Computed values

L21 Ni2MnGa was studied in revPBE, where its magnetic moment per atom equals 1.05 μ_B/atom. When Ni2MnGa (Fm-3m) is measured, the saturation moment per atom is 1.04 μB (L21, spontaneous magnetisation at 4.2 or 5 K).

spinel Er2CdS4 (at the r²SCAN equilibrium geometry) was studied in G0W0 from HSE06 (remark: 4f levels left out), where its calculated Eg^dir equals 2.96 eV. Experimentally, it has an optical gap of 1.8 eV (spinel, approximate, optical absorption).

A15-type V3Ge was studied in revPBE+D3, where its compression modulus equals 210 GPa. In experiments on it, the bulk modulus is 169.2 GPa (298 K, adiabatic).

Within OFR2, Al3 Pd2 Sm1 (P6/mmm) is found to have a ΔHf of -0.87 eV atom⁻¹.

Within r2SCAN+D3, As1 Ce1 Rh1 (Pnma) (remark: in its own antiferromagnetic order) is found to have a magnetic moment per atom of 0.00 μ_B/atom.

Bi2 Mo2 O9 (P21/c) was studied in PBE+U, where its ΔHf equals -1.85 eV atom⁻¹.

Within rev-vdW-DF2, Gd1 S3 Sc1 (Pnma) is found to have a length of lattice vector a of 7.054 angstrom, a cell length b of 9.455 angstrom and a unit cell dimension c of 6.362 angstrom. In the lab, it shows a = 7.036, b = 9.457, c = 6.383 Å (diffraction, on the paper's own axes).

Within r2SCANh, C14 HfMn2 is found to have a spin moment of hafnium of 0.33 μ_B and a spin moment of manganese of 3.88 μ_B.

Within revPBE+D3, cubic FeGe is found to have a magnetic moment per atom of 0.52 μ_B/atom. When it is measured, the saturation moment per atom is 0.5 μB (B20, bulk, field-saturated helimagnet).

Within rev-vdW-DF2, monoclinic MoO2 is found to have a spin moment of molybdenum of 0.00 μ_B.

Sr2SnSe5 (P21212) (on the r2SCAN+rVV10 structure) was studied in DFT-HSE06, where its calculated Eg^dir equals 1.80 eV.

Within r2SCAN-L, C15 NbCr2 (Fd-3m) is found to have a spin moment of niobium of 0.00 μ_B and a spin moment of chromium of 0.00 μ_B.

Within revPBE, Na1 O3 Os1 (Pnma) is found to have a polycrystalline shear modulus G of 87.8 GPa, an effective isotropic Young modulus Y of 219 GPa, an effective isotropic Poisson ratio of 0.249, an elastic stiffness c11 of 256 GPa, an elastic stiffness c12 of 67.2 GPa and an elastic stiffness c13 of 123 GPa.

Within RPBE, AlB2-type HfB2 is found to have a compression modulus of 239 GPa. As measured, it has a bulk modulus of 222 GPa.

Within revPBE+D3, B1 NaBr (remark: of the electrons alone, at long wavelengths) is found to have a refr. index of 1.69 and a birefringence Δn of 0.000. In experiments on it, the refractive index is 1.641 (NaCl type, at 589 nm, 291 K).

Li1 N3 (C2/m) was studied in vdW-DF2, where its ΔHf equals -0.16 eV atom⁻¹. As measured, Li1 N3 (C2/m) has a formation enthalpy of 2.6 kcal/mol (298 K).

Within revPBE+D3, Cd1 Sb1 (Pbca) is found to have a length of lattice vector a of 6.423 angstrom, a cell length b of 8.272 angstrom and a unit cell dimension c of 8.457 angstrom. Experimentally, Cd1 Sb1 (Pbca) has a = 6.47 Å (300 K, on the paper's own axes).

sulvanite Cu3NbS4 (P-43m) was studied in revPBE+D3, where its V/N equals 19.1 A^3/atom. As measured, it has a volume of 20.80 Å³/atom (294 K, diffraction).

chalcopyrite TlCuSe2 was studied in rVV10, where its V/N equals 27.2 A^3/atom. Experiment gives it a volume of 24.81 Å³/atom (diffraction).

stibnite Sb2S3 (Pnma) was studied in DFT-PBEsol (remark: the highest polar mode's), where its ωTO(Γ) equals 324 1/cm.

Within OFR2, orthorhombic SnSe (Pnma) is found to have a V/N of 26.5 A^3/atom. When SnSe (Fm-3m) is measured, the volume is 27.27 Å³/atom (diffraction).

Within HSE06+D3, 2H-SnS2 (P-3m1) is found to have a calculated energy band gap of 2.19 eV. In the lab, it shows a band gap of 2.28 eV (single crystal, 300 K, indirect, XPS and IPES).

Within DFT (LDA), Gd1 In3 (Pm-3m) is found to have a spin moment of gadolinium of 6.97 μ_B.

CaGeO3 perovskite (Pnma) was studied in r2SCAN+D4, where its calculated energy band gap equals 2.96 eV.

α-GeSe (Pnma) was studied in PET-MAD (a learned potential that was trained on r2SCAN), at its own relaxed structure and not DFT's, where its V/N equals 24.8 A^3/atom. Experiment gives it a volume of 22.91 Å³/atom (diffraction).

Within revPBE+D3, rocksalt LaS (Fm-3m) (remark: without LO-TO splitting) is found to have a highest-frequency Γ mode without LO–TO splitting of 273 1/cm.

Within rVV10, calcite-type FeBO3 is found to have a ΔHf of -1.94 eV atom⁻¹.

Ir1 Si3 (P63mc) was studied in AM05, where its magnetic moment per atom equals 0.00 μ_B/atom.

Within vdW-DF-cx, Pd1 Sn2 (I41/acd) is found to have a ΔHf of -0.40 eV atom⁻¹. As measured, Pd1 Sn2 (I41/acd) has a formation enthalpy of -150 kJ/mol (at 300 K, by direct drop calorimetry).

diamond (C) (at the r²SCAN equilibrium geometry) was studied in DD-r2SCANH, where its calculated Eg^dir equals 7.24 eV. Measurements on it find a smallest direct gap of 7.4 eV (diamond, 298 K).

mullite-type Bi2Ga4O9 was studied in DFT-PBEsol, where its calculated energy band gap equals 2.86 eV. Measurements on it find a band gap of 2.75 eV (powder).

hauerite (MnS2) (Pa-3) was studied in rev-vdW-DF2, where its spin moment of manganese equals 1.05 μ_B. Experiment gives it an ordered moment of 5 μB (pyrite, for Mn).